Simulation summary

According to vdW-DF-cx, beta-Nb2N (space group P-31m) has a near-Fermi-level density of states (DOS, window half-width ≈ 0.4 eV) of 0.428 states/eV per atom.

At the HSE06 level, the (1 0 0) face of antiferrodistortive SrTiO₃ (8.3 Å slab) shows a computed Eg^dir of 3.898 eV. Experiment gives bulk SrTiO3 (perovskite, I4/mcm) a band gap of 3.26 eV (single crystal, 3 K, optical absorption).